First-principles data

Cs2AgInCl6 double perovskite (Fm-3m)
functional: revTPSS
lattice constant a: 10.540 Å
lab value: a = 10.481 Å (cubic double perovskite (elpasolite), powder XRD)